Simulation summary

crystal	space group	case	method	result	expt.
Ta₂CuB₂	R3̄m	-	r2SCAN	volume 12.0 Å³ per atom	-
CuFeRu₂O₆	Ibca	-	r2SCAN+U	formation energy from the elements -1.14 eV atom⁻¹	-
thortveitite-type indium disilicate	-	-	AFQMC on cohesion (against r2SCAN)	AFQMC correction to the cohesive energy 0.03 eV atom⁻¹	-
CrVF8	P2	-	r2SCAN+U+rVV10	largest site-resolved magnetic moment 2.39 Bohr magnetons; J_s 0.00 T; energy advantage of parallel spin alignment over the best alternative arrangement -6 meV per magnetic atom	-
GaO(OH)·H₂O	P1	no spin	r2SCAN+U	formation energy from the elements -1.38 eV atom⁻¹	Ga(OH)3 (phase not stated): formation enthalpy = -964.4 kJ/mol (298 K)
SrTa₂H₆	Cc	-	r2SCAN	calculated density 8.47 g/cm3; crystal binding energy relative to isolated atoms 3.88 eV atom⁻¹; N(E_F) 0.295 per eV per atom	-
Mo₃Mn	P4/mmm	-	r2SCAN	rigidity modulus 84 GPa; Young modulus 219 GPa	-
BaIr(PO₄)₂	C2/m	-	r2SCAN+rVV10	rigidity modulus 39 GPa; Young modulus 101 GPa	-
Mn₄Si₃	I222	-	r2SCAN	largest site-resolved magnetic moment 3.27 Bohr magnetons; J_s 1.40 T; abs((N_↑ − N_↓)/(N_↑ + N_↓)) at E_F 37 %; energy advantage of parallel spin alignment over the best alternative arrangement 9 meV per magnetic atom	-
BaSm₂CuO₅	P4/mbm	-	r2SCAN	calculated density 7.60 g/cm3; energy relative to competing phases -22 meV atom⁻¹	-
CaMnGe	Pnma	-	r2SCAN	incompressibility 59 GPa	-
Sr₂Ti₂AsF₅	R3̄m	-	r2SCAN+U	formation energy from the elements -3.07 eV atom⁻¹	-
MnCrOF₂	P1	-	r2SCAN+U	largest site-resolved magnetic moment 4.25 Bohr magnetons; J_s 0.00 T; energy advantage of parallel spin alignment over the best alternative arrangement -107 meV per magnetic atom	-
CrReO4	P-1	-	r2SCAN+U	volume 10.2 Å³ per atom	CrReO4 (C2/m): volume = 10.23 Å³/atom (diffraction)
Cu₂VO₅	P1̄	-	HSE06	formation energy from the elements -1.31 eV atom⁻¹	-
Fe₂Cr₂O₉	P1̄	-	r2SCAN+U+rVV10	rigidity modulus 36 GPa; Young modulus 94 GPa	-
MnBe3	P-4m2	-	PBEsol+DMFT at 600 K with a fixed double counting, paramagnetic	energy gap from paramagnetic DMFT 0.0 eV; DFT+DMFT mass enhancement factor 3.09; DMFT Sommerfeld coefficient C_el/T per formula unit 20.4 mJ/(mol K²); maximum root-mean-square z component of the instantaneous local moment in DMFT 2.47 Bohr magnetons; max. long-lived local moment m_z (DMFT, PM phase) 1.71 Bohr magnetons	-
ordered Mg₀.₇₅Zn₀.₂₅O	Cm	-	r2SCAN	rigidity modulus 48 GPa; Young modulus 128 GPa	-
Ru3Bi5	P-1	-	r2SCAN+rVV10	volume 27.6 Å³ per atom	-
Mg₃Be₄P₄S	R3̄m	-	r2SCAN+rVV10	rigidity modulus 64 GPa; Young modulus 156 GPa	-
Gd₂PdAuSe₅	P2₁/m	-	r2SCAN+rVV10	formation energy from the elements -1.24 eV atom⁻¹	-
CoRu₃₄O₂	P3̄m1	-	r2SCAN	rigidity modulus 197.2 GPa; Young modulus 494 GPa	-
silver orthovanadate	R3c	-	r2SCAN	calculated density 6.36 g/cm3; energy relative to competing phases 31 meV atom⁻¹; crystal binding energy relative to isolated atoms 4.31 eV atom⁻¹	-
Ta2O5	C2/m	-	r2SCAN	formation energy from the elements -3.08 eV atom⁻¹	Ta2O5 (phase not stated): formation enthalpy = -2090 kJ/mol (298 K)
ZrSi2S6	C2/c	-	r2SCAN+rVV10	volume 28.9 Å³ per atom	-
full-Heusler Ba₂AuSb	-	-	r2SCAN+rVV10	incompressibility 37 GPa	-
Ti₂TaO₂N₃	Cmcm	(110) surface	r2SCAN	surface formation energy 1.02 J/m2	-
YBi₂SbTe₆	Pm	-	r2SCAN+rVV10	calculated density 6.69 g/cm3; energy relative to competing phases 16 meV atom⁻¹; crystal binding energy relative to isolated atoms 3.30 eV atom⁻¹	-
WFe2	P63/mmc	-	r2SCAN	total magnetic moment per atom 1.73 μ_B/atom	-
magnesium tellurite	R3̄	-	r2SCAN	formation energy from the elements -1.90 eV atom⁻¹	-
Fe₂Ti₈O₁₉	P1̄	-	r2SCAN+U	formation energy from the elements -3.00 eV atom⁻¹	-
CoSiO₄	I4̄	-	HSE06	total magnetic moment per atom 0.00 μ_B/atom	-